| compound | space group | case | experimental value | theory | remark | result |
|---|---|---|---|---|---|---|
| rhombohedral Ag₂As₃CuSr₃ | #155 | - | - | DFT-PBEsol | - | vL (polycrystal) 4.175 km/s; S-wave velocity of the polycrystalline material 2.383 km/s; θD from elastic constants 274.8 K |
| hexagonal Cu₃W | #194 | - | - | vdW-DF2 | doubtful: it includes the strain energy of another functional's geometry | ΔHf 0.5 eV per atom |
| HP3-silicon disulfide | - | -0.8% biaxial strain in the (001) plane | unstrained SiS2 (bulk chain structure of edge-sharing tetrahedra, Ibam): highest zone-centre phonon = 630 cm⁻¹ (Raman) | DFT (r2SCAN) | without LO-TO splitting | maximum zone-center phonon frequency (no LO-TO splitting) 546 cm⁻¹ |
| tetragonal As₄Ga₅Sb | #119 | - | - | rMGGAC | - | harmonic mean of the directional hole effective masses 0.193 m_e |
| orthorhombic As₂GaIn₃P₂ | #25 | - | - | PET-OMAD-S+D3(BJ) (machine-learned potential) | - | frequency of the highest optical mode at Γ in the computed cell 340.4 cm⁻¹; formation energy referenced to the Pmm2 phases of In₃GaP₄ and In₃GaAs₄ 2.418 meV atom⁻¹ |
| trigonal Hf₃S₅Se₅Sn₂ | #156 | - | - | B1WC | - | calculated band gap Eg 1.1 eV |
| vanadium aluminum carbide MAX phase | - | +4.5% uniaxial strain along [1-100], other dimensions held | - | DFT (r2SCAN) | without LO-TO splitting | maximum zone-center phonon frequency (no LO-TO splitting) 691 cm⁻¹ |
| rhombohedral AgAl₃Zr₂ | #166 | - | - | DFT (r2SCAN) | - | average volume per atom 18 Å³ per atom |
| CeCuOSe | P4/nmm | - | a = 4.019, c = 8.711 Å | DFT-PBEsol | - | density ρ 7.487 g/cm^3; average nearest-neighbor distance 2.398 Å; a-axis length 3.918 Å; unit-cell parameter c 8.630 Å; avg. NN distance at the Se site (4 neighbors) 2.478 Å |
| 1T-hafnium disulfide | - | +0.75% biaxial strain in the (0001) plane | - | PET-MAD-S 1.6+D3(BJ) (machine-learned potential) | - | strain energy 1.247 meV atom⁻¹; average of the two in-plane principal stresses (tension taken as positive) 1.173 GPa |
| WNi4 | I4/mmm | - | - | DFT (LDA) | - | ΔHf 0.0 eV per atom |
| monoclinic GeZn | #8 | - | - | DFT (r2SCAN) | - | average first-shell bond length around the Zn site 2.598 Å |
| wurtzite beryllium sulfide | - | +1% biaxial strain in the (0001) plane | unstrained BeS (F-43m): band gap = 5.5 eV | DD-RSH-CAM | - | calculated band gap Eg 5.3 eV |
| tetragonal CsO₂Sc | #129 | - | - | DFT (r2SCAN) | - | ΔHf -2.9 eV per atom |
| monoclinic Pb₄SnTe₅ | #12 | - | Pb0.8Sn0.2Te (alloy, Fm-3m): thermal conductivity = 0.92 W/(m K) (295 K, less the electrons' part) | DFT (r2SCAN) | - | lattice thermal conductivity at 300 K, averaged over x, y and z 0.831 W/m-K; mean κ_lat of the monoisotopic crystal at T = 300 K 0.832 W/m-K |
| Zn2Sn2AsBiSb2 | C2 | - | - | DFT-PBEsol | - | DOS within ~0.4 eV of EF 0.080 states/eV per atom; frequency of the highest optical mode at Γ in the computed cell 230.7 cm⁻¹; formation energy referenced to the C2 phases of Zn₂Sn₂AsSb₃ and Zn₂Sn₂AsBi₃ -1.740 meV atom⁻¹ |
| tetragonal HfPdZr₂ | #123 | - | - | r2SCAN+D3(BJ) | - | ΔHf -0.4 eV per atom |
| orthorhombic GaTi₅ | #65 | +2% uniaxial strain along [001] | - | DFT-PBEsol | without LO-TO splitting | maximum zone-center phonon frequency (no LO-TO splitting) 256 cm⁻¹ |
| trigonal AgGa₃Sc₂ | #156 | on the lattice of Sc2CuGa3 | - | DFT-PBEsol | - | wavenumber of the lowest-lying optical phonon at the Brillouin zone centre (negative if imaginary) 116.3 cm⁻¹ |
| rhombohedral B₂CaGeO₆ | #148 | - | - | DFT-PBEsol | - | static k value 9 |
| cubic CsN₄RbV₂ | #216 | - | - | DFT-PBEsol | without LO-TO splitting | maximum zone-center phonon frequency (no LO-TO splitting) 1055 cm⁻¹ |
| MgCa3O4 | Cmmm | - | - | DFT (LDA) | - | calculated direct band gap 3.796 eV |
| TiV4W | F-43m | - | - | SevenNet-l3i5 (machine-learned potential) | - | ΔHf 0.0 eV per atom |
| triclinic Li₂S₂ScSe₂Tl | #1 | -2.25% uniaxial strain along [010] | - | PET-MAD-S 1.6 (machine-learned potential) | - | wavenumber of the lowest-lying optical phonon at the Brillouin zone centre (negative if imaginary) 63.92 cm⁻¹ |